BaMo2O2(P2O7)2 (P21/c): theory against experiment

Volume: calculated: r2SCAN+U 13.35 Å³/atom | measured: 13.17 Å³/atom (diffraction)